First-principles data

W2MoSiC4 in P3m1, (11-20) surface, 4.7 Å film by LDA → ionisation energy 4.91 eV
(11-20)-oriented Al2BP2As surface in P3m1, 3.7 Å thick film by PBEsol → ionisation energy 5.65 eV
(010)-oriented ordered Mg0.5Cd0.5S0.5Se0.5 surface in Pm, 6.2 Å thick film by PBEsol → ionisation energy 5.98 eV
Cd4HgS4Se in R3m, (11-20) surface, 6.2 Å film by r²SCAN+D3(BJ) → ionisation energy 5.94 eV
(11-20)-oriented AgInSe2 surface in R3m, 4.3 Å thick film by r2SCAN → ionisation energy 6.06 eV
(010)-oriented LuO2 surface in C2/m, 5.3 Å thick film by optB88-vdW → ionisation energy 4.06 eV
(11-20)-oriented RbMnVBr6 surface in P312, 10.0 Å thick film by HSE06 → ionisation energy 7.40 eV
(100)-oriented Tl2PtCl5Br surface in I4mm, 10.4 Å thick film by r²SCAN+rVV10 → ionisation energy 7.08 eV
(001)-oriented KGeTe3 surface in P-1, 13.0 Å thick film by LDA → ionisation energy 4.11 eV
WSTe in Pmma, 2D sheet, 2-layer by HSE06+D3 → ionisation energy 5.24 eV
(100)-oriented Hg3SeTe2 surface in I-4m2, 9.1 Å thick film by rSCAN → ionisation energy 5.21 eV
(100)-oriented BaGaAl surface in P4/nmm, 4.4 Å thick film by N12-SX → ionisation energy 2.58 eV
AlSe, 2D sheet by revTPSS → ionisation energy 5.39 eV
(11-20)-oriented NiAs-type BaO surface, 15.0 Å thick film by SCAN+rVV10 → ionisation energy 2.22 eV; vs experiment: BaO (Fm-3m): ionisation energy = 5 eV (photoemission threshold)
(11-20)-oriented ordered Cd0.8Hg0.2S0.4Se0.6 surface in R3m, 4.2 Å thick film by PBEsol → ionisation energy 5.70 eV
(001)-oriented YAgS2 surface in P-421m, 12.2 Å thick film by HSE06 → ionisation energy 5.90 eV
CaAl2Te4, thin (100)-oriented layer, film thickness ~12 Å, plane indexed on the ordered lattice, Se replacing the outermost Te atoms by HSE12 → ionisation energy 6.27 eV
(111)-oriented Rb2ZrBr6 surface in Fm-3m, 6.1 Å thick film by r²SCAN+rVV10 → ionisation energy 6.70 eV
(101)-oriented AgBiF4 surface in P4/mmm, 13.0 Å thick film by optB86b-vdW → ionisation energy 6.57 eV
(100)-oriented NaLiSeO4 surface in I-4, 7.9 Å thick film by HSEsol → ionisation energy 8.74 eV
HfVSnS6 in Cm, sheet, 1 layer by HSEsol → ionisation energy 6.93 eV
(11-20)-oriented PbAl2ZrO6 surface in P-3m1, 5.2 Å thick film by PBEsol → ionisation energy 4.60 eV
(11-20)-oriented corundum-type In2O3 surface in R-3c, 5.5 Å thick film by HSE06 → ionisation energy 7.40 eV; vs experiment: In2O3 (Ia-3): ionisation energy = 8.15 eV
(10-10)-oriented CsIBr2 surface in R-3m, 11.1 Å thick film by LDA → ionisation energy 6.01 eV
(001)-oriented KSbF6 surface in Fm-3m, 4.5 Å thick film by PBEsol+D3(BJ) → ionisation energy 9.12 eV
La2PtSe in P63/mmc, (11-20) surface, 6.2 Å film by r2SCAN → ionisation energy 2.85 eV
FrAsSe3 in P21, (100) surface, 19.8 Å film by rMS-RPBEl → ionisation energy 3.85 eV
Rb2CuCl2Br2 in Cmce, (001) surface, 7.1 Å film by HSE06 → ionisation energy 7.23 eV
(001)-oriented Ba2CuP2O8 surface in C2/m, 13.2 Å thick film by PBEsol (remark: not the ground state) → ionisation energy 5.00 eV
(11-20)-oriented CsRbAuCl surface in R3m, 9.6 Å thick film by r2SCAN → ionisation energy 4.65 eV
In2ZrI6 in R-3, 2D sheet, number of layers: 1 by r²SCAN+rVV10 → ionisation energy 5.69 eV
GeS in P3m1, 2D sheet, 2-layer by HSE06 (remark: doubtful) → ionisation energy 6.77 eV; vs experiment: GeS (orthorhombic layered, Pnma): ionisation energy = 5.74 eV (XPS)